GGA-PBE run on KMg4Sb3 (R-3m, no. 166) finished: total magnetic moment per atom = 0.0 Bohr magnetons per atom
r²SCAN run on YUO4 (I41/amd, no. 141) finished: E_f = -3.8 eV per atom
PBEsol+DMFT at 600 K run on spinel cadmium chromite (Fd-3m, no. 227), double counting: following, kelvin: 600 finished: proportion of states on the magnetic ions at the poorer edge of the DMFT band gap, defined as 0 if the gap is absent or set by a broad band = 82 %, site-averaged persistent magnetic moment μ_Cr in DMFT = 2.9 μB
HSE run on BaSiH2 (P21/m) finished: calculated band gap E_g = 0.1 eV
HSE run on Li2SO4·H2O (P21, no. 4) finished: calculated band gap E_g = 7.8 eV
GGA-PBE run on YAu6Cd (P4/mmm) finished: shear modulus μ = 19 GPa, Young's modulus = 53 GPa
r²SCAN run on Li3MoO4(O2) (Cmc21, no. 36) finished: maximum local magnetic moment = 0.36 μB, μ_0M_s = 0.00 T, ferromagnetic stabilization energy relative to the lowest competing magnetic order = -1 meV per magnetic atom
r²SCAN run on KCr2F6 (P4/mmm) finished: V/N = 14 Å3/atom
r²SCAN+rVV10 run on PuOF2 (P63/mmc) finished: density = 10.53 g/cc, cohesive energy (E_coh) = 5.83 eV per atom
r²SCAN run on L12 TiPd3 (Pm-3m) finished: total magnetic moment per atom = 0.0 Bohr magnetons per atom
r²SCAN run on La2MoO6 (P-62m, no. 189) finished: V/N = 12 Å3/atom [lab value: La2MoO6 (I-42m): volume = 14.85 Å³/atom (diffraction)]
r²SCAN+rVV10 run on LiBiTe2 (R-3m, no. 166) finished: density = 6.68 g/cc, decomposition energy (negative if stable) = 6 meV per atom, cohesive energy (E_coh) = 2.90 eV per atom
r²SCAN+rVV10 run on BeCN2 (Cm) finished: density = 2.23 g/cc, cohesive energy (E_coh) = 5.84 eV per atom
r²SCAN run on LaMn7O12 (Im-3) finished: total magnetic moment per atom = 1.4 Bohr magnetons per atom [lab value: LaMn7O12 (C2/m): net moment = 0.2 μB/atom (a remanent moment, at a low temperature, by magnetisation measurements, on a polycrystal)]
r²SCAN run on KPaO3 (Fd-3m, no. 227) finished: total magnetic moment per atom = 0.0 Bohr magnetons per atom
r²SCAN run on RbLi2F3 (Pbcn, no. 60) finished: density = 3.31 g/cc, decomposition energy (negative if stable) = 9 meV per atom, cohesive energy (E_coh) = 4.15 eV per atom
r²SCAN run on NbBeSi (Pnma, no. 62) finished: shear modulus μ = 122 GPa, Young's modulus = 299 GPa
r²SCAN run on Mo5GeB2H (I4/mcm, no. 140) finished: density = 9.11 g/cc, decomposition energy (negative if stable) = 27 meV per atom, cohesive energy (E_coh) = 5.47 eV per atom, D(E_F) = 0.62 per eV per atom
r²SCAN+U run on Co2CrTaO6 (R3) finished: density = 6.98 g/cc, decomposition energy (negative if stable) = 34 meV per atom
r²SCAN+D4 run on Si2H3IF4 (R3m, no. 160) finished: density = 2.19 g/cc, decomposition energy (negative if stable) = 31 meV per atom
r²SCAN run on HfCuAl (Cmcm, no. 63) finished: E_f = -0.4 eV per atom
r²SCAN run on LaZrSi (P4/nmm, no. 129) finished: E_f = -0.6 eV per atom
r²SCAN run on CsK2Ho(PO4)2 (P-3m1, no. 164) (remark: 4f moments left out) finished: total magnetic moment per atom = 0.0 Bohr magnetons per atom
r²SCAN run on Sc4ZnGa (P4mm, no. 99) finished: V/N = 21 Å3/atom